Calculated properties

Q: What does HSE06 hybrid DFT give for Zr incorporated on the In sublattice in barium indium oxide (Ba₃In₂O₆) (I4/mmm) (1 out of 6)?
A: The computed widest gap near the Fermi level is 2.006 eV and the computed gap between filled and empty levels is 0.000 eV.
Experiment gives undoped Ba3In2O6 (tetragonal, I4/mmm) a band gap of 2.8 eV (powder).